Task: estimate the HSE06@PBE result for a two-dimensional (2D) nanosheet of HfZrN₂I₂.
Answer: theoretical bandgap 1.81 eV

Task: estimate the LDA result for hexagonal CoAg [#194].
Answer: formation energy per atom 0.47 eV per atom

Q: What does RPBE give for MoCo2Ni [Pmm2] (on the lattice of MnCo2Ni)?
A: The density of states N(E) averaged over approximately E_F ± 0.2 eV is 1.133 states/eV per atom, the average Fermi velocity is 2.538 10⁵ m/s, the near-E_F spin polarization is -19.00 % and the maximum atom-resolved spin moment is 1.213 μB.

Task: estimate the PBE result for cubic Ni₃Ge₂Si₃As₆ [#217].
Answer: formation energy per atom 0.00 eV per atom

Q: What does vdW-DF-cx give for orthorhombic titanium orthosilicate [#65] (biaxially strained by -0.75% in the (001) plane)?
A: The strain-induced change in total energy is 1.473 meV atom⁻¹ and the average in-plane stress (tensile positive) is -3.433 GPa.

Task: estimate the r2SCAN result for ilmenite-type MnNiO₃ (remark: doubtful).
Answer: hole effective mass (harmonic mean over directions) 4.252 m0

Q: What does GW (G0W0@PBE) give for orthorhombic germanium(II) sulfide [#62]?
A: The theoretical lowest direct band-gap energy E_dir is 1.536 eV.
Experiment gives it a smallest direct gap of 1.7 eV (single crystal, 20 K, photoreflectance).

Q: What does MACE-MPA-0 (machine-learned potential) give for tetragonal ordered Sn₀.₅Si₀.₅C [#115] (using the GeSiC₂ cell parameters) (remark: without LO-TO splitting)?
A: The top zone-centre optical mode is 798 1/cm.

Task: estimate the PBE result for trigonal PtNiAl₃ [#156] (biaxially strained by +2% in the (0001) plane).
Answer: volume per atom 15.6 A^3/atom

Q: What does PBEsol give for rhombohedral Ag₄AsF [#166]?
A: The volume per atom is 16.6 A^3/atom.

Task: estimate the PBEsol result for Si5GeN8 [Pm].
Answer: hole effective mass (harmonic mean over directions) 1.068 m0

Task: estimate the SCAN result for HfZrO4 [I41/a] (remark: doubtful: it includes the strain energy of another functional's geometry).
Answer: E − E(C2/m) -8.63 meV atom⁻¹